{"compound": "TiIrCuIn", "space_group": "F-43m, No. 216", "method": "DFT (LDA)", "cell volume per atom [Å3/atom]": 14.8}
{"compound": "MoGeO4", "space_group": "P-42_1m, No. 113", "method": "DFT (PBEsol)", "remark": "doubtful", "cell volume per atom [Å3/atom]": 10.4}
{"compound": "CdAg3", "space_group": "P6_3/mmc, No. 194", "method": "SevenNet-l3i5 (machine-learned potential)", "cell volume per atom [Å3/atom]": 18.7}
{"compound": "ZrRuSi", "space_group": "Pnma, No. 62", "method": "PET-MAD-S 1.6 (machine-learned potential)", "cell volume per atom [Å3/atom]": 16.1, "experiment": "ZrRuSi (P-62m): volume 15.78 Å³/atom (diffraction)"}
{"compound": "Pb4Sn3S6Se", "space_group": "Cm, No. 8", "system": "[010] axis strained uniaxially by +2%", "method": "hybrid DFT (HSE06)", "cell volume per atom [Å3/atom]": 26.6}
{"compound": "CsAcS2", "space_group": "P6_3/mmc, No. 194", "method": "hybrid DFT (HSE06)", "cell volume per atom [Å3/atom]": 35.0}
{"compound": "CrFe5Al2", "space_group": "I4/mmm, No. 139", "system": "[001] axis strained uniaxially by -1.2%", "method": "DFT (PBEsol)", "cell volume per atom [Å3/atom]": 10.9}
{"compound": "Al7AsSb6", "space_group": "I-4m2, No. 119", "method": "r2SCAN+rVV10", "cell volume per atom [Å3/atom]": 28.2}
{"compound": "ordered Si0.5Ge0.125Sn0.375", "space_group": "P3m1, No. 156", "system": "biaxially strained by +0.8% in the (0001) plane", "method": "GFN1-xTB (tight binding)", "cell volume per atom [Å3/atom]": 26.4}
{"compound": "Al3B2Sb5", "space_group": "I-4m2, No. 119", "system": "biaxially strained by -1.5% in the (001) plane", "method": "DFT (PBEsol)", "cell volume per atom [Å3/atom]": 24.0}
{"compound": "GaAl2S3", "space_group": "C2/m, No. 12", "method": "SevenNet-0+D3(BJ) (machine-learned potential)", "cell volume per atom [Å3/atom]": 20.6}
{"compound": "ScZr2Au3Al3", "space_group": "Amm2, No. 38", "system": "biaxially strained by -1% in the (001) plane", "method": "DFT (LDA)", "cell volume per atom [Å3/atom]": 17.6}
{"compound": "Ta3B4", "space_group": "Immm, No. 71", "method": "DFT (PBEsol)", "cell volume per atom [Å3/atom]": 10.2, "experiment": "volume 10.30 Å³/atom (diffraction)"}
{"compound": "Y5LiIn4", "space_group": "P4/mmm, No. 123", "system": "[100] axis strained uniaxially by +1.6%", "method": "PET-OMat-S (machine-learned potential)", "cell volume per atom [Å3/atom]": 26.4}
{"compound": "3R-NbS2", "system": "[11-20] axis strained uniaxially by +3%", "method": "rev-vdW-DF2", "cell volume per atom [Å3/atom]": 19.4}
{"compound": "hcp Ta", "space_group": "P6_3/mmc, No. 194", "method": "SCAN", "cell volume per atom [Å3/atom]": 18.1, "experiment": "Ta (P-421m): volume 18.44 Å³/atom (295 K, diffraction)"}